Calculated properties

When akimotoite (MgSiO$_{3}$) in R$\bar{3}$, No. 148 (+3% equibiaxial strain in (0001)) is calculated with DFT (PBEsol) (remark: without LO-TO splitting), the highest optical phonon frequency at Γ is 739 1/cm. As measured, unstrained MgSiO3 (R-3) has a highest zone-centre phonon of 802 cm⁻¹ (powder, 293 K, Raman spectroscopy).